Simulation summary

Q: What does r2SCAN give for Al<sub>3</sub>Cr<sub>4</sub>Ta<sub>2</sub>C<sub>3</sub> in C2/c?
A: The net magnetization is 0.00 μB per atom.

Task: estimate the r2SCAN result for CrCuTeO<sub>6</sub> in P4<sub>2</sub>nm.
Answer: net magnetization 0.11 μB per atom

Q: What does r2SCAN give for Fe<sub>4</sub>VY in F-43m?
A: The net magnetization is 1.02 μB per atom.

Q: What does r2SCAN give for Mn<sub>5</sub>B<sub>2</sub>P in I4/mcm?
A: The net magnetization is 1.31 μB per atom.
In experiments on it, the saturation moment per atom is 0.6675 μB (polycrystal, 5 K, SQUID magnetometry).